Calculated properties

- Li2 N2 O3 S3 (#5): LDA formation energy -0.7 eV per atom
- AlIn3P4 (P-43m): CHGNet 0.3.0 (machine-learned potential) volume 24 Å³ per atom
- r-BN: LDA formation energy -1.6 eV per atom; vs experimental value: formation enthalpy -247.6 kJ/mol (r-BN (rhombohedral), 298 K, derived from measured w-BN to r-BN transformation enthalpy, transformation enthalpy calorimetry)
- rock-salt AgCl(001) surface (#225), d_slab = 14.0 Å: GGA-PBE surface energy 0.1 J/m²
- Ir1 Ni3 Si4 (#6), Ga substitutional on Si (GaSi) (site 4 of 4), site fraction 1/16: GGA-PBEsol substitution energy 0.4 eV
- ferroelectric orthorhombic HfO2: HSEsol computed smallest direct gap 6.181 eV; vs experimental value: HfO2 (monoclinic, P21/c): smallest direct gap 5.61 eV (powder, 300 K, diffuse reflectance)
- Ge1 Si3 Ta1 W1 (#38): PET-OMat-S (machine-learned potential) volume 15 Å³ per atom
- Cd2 S1 Te6 Zn5 (#160), Ga substitutional on Zn (GaZn) (site 2 of 5), 6.67% Ga-doped: PBE+U (remark: doubtful: the moment doesn't fit the electron count, so bands are partly filled on this k-mesh) net spin moment of the cell 0.840 μB, largest spin moment on one atom 0.199 μB
- In2NP (P3m1), (11-20) surface, 3.9 Å film: WC (remark: doubtful: it includes the strain energy of another functional's geometry) surface energy 0.5 J/m²
- Hf3 O8 Ti1 (#121), neutral O monovacancy (VO) (4-fold site), 24-atom supercell, referenced to the pure elements: GGA-PBE (remark: doubtful: it includes the strain energy of another functional's geometry) formation energy 5.5 eV
- Fe2 Se1 Te1 (#99), sheet, 1-layer-thick film: rev-vdW-DF2 mean distance to the nearest neighbour 2.432 Å, height between the outermost atoms 3.467 Å, lattice constant a 3.533 Å
- Sn2HfGeN4 (Cm), Sb substituting for Sn (site 1 of 2), 12.5% Sb: r²SCAN (remark: doubtful: the moment doesn't fit the electron count, so bands are partly filled on this k-mesh) net spin moment of the cell 0.704 μB, largest spin moment on one atom 0.057 μB
- M-YTaO4 (C2/c): GGA-PBE volume 13 Å³ per atom; vs experimental value: YTaO4 (P2/c): volume 12.25 Å³/atom (diffraction)
- Zr2Au (I4/mmm), Pt substituting for Au, 1 in 9: r²SCAN (remark: doubtful: it includes the strain energy of another functional's geometry) substitution energy -0.9 eV
- Al2 As1 Ca1 Ga1 (#156): PET-OMat-S (machine-learned potential) volume 22 Å³ per atom
- Al3 Co3 Ta1 Ti1 (#115), neutral Ti-on-Ta antisite (TiTa), 32-site supercell: GGA-PBEsol mean outward shift of the defect site's first shell of neighbours -0.019 Å, largest shift of a host atom 0.028 Å
- Co1 Ni1 Si2(010) surface (#31), d_slab = 5.2 Å: MACE-MPA-0 (machine-learned potential) surface energy 2.2 J/m²
- beta-CoAl(110) surface, d_slab = 12.0 Å: r²SCAN (remark: doubtful: it includes the strain energy of another functional's geometry) surface energy 2.4 J/m²
- C3 Nb1 Ta2 (#164), neutral C monovacancy (VC) (next to 6 Ta), 24-atom supercell, referenced to the pure elements: GGA-PBE formation energy 0.6 eV
- GaSc5N6 (Pm), neutral Ga interstitial, 24-atom cell, from the pure elements: LDA (remark: doubtful: it includes the strain energy of another functional's geometry) formation energy 3.6 eV
- Co8 Mo3 Nb1 (#115): MACE-MPA-0 (machine-learned potential) bulk modulus 206 GPa
- Ag1 Li2 Sn1 (#225): r²SCAN density of states within about 0.4 eV of the Fermi level 0.288 states/eV per atom
- Ba1 Cu1 F4(010) surface (#36), d_slab = 7.1 Å: SevenNet-0 (machine-learned potential) surface energy 0.3 J/m²
- Mo1 S2 Se2 W1 (#187), As substitutional on Se (AsSe), site fraction 1/8: SevenNet-l3i5+D3(BJ) (machine-learned potential) substitution energy 0.9 eV